Computed values

compound, space group, measured, theory, theoretical energy band gap [eV]
cubic Br6K2Sn, Fm-3m, -, HSE06, 2.11
SnSeS, P63mc, "SnSeS (alloy, P-3m1): band gap 1.59 eV (nanostructure, diffuse reflectance)", GW (G0W0 from r2SCAN), 1.65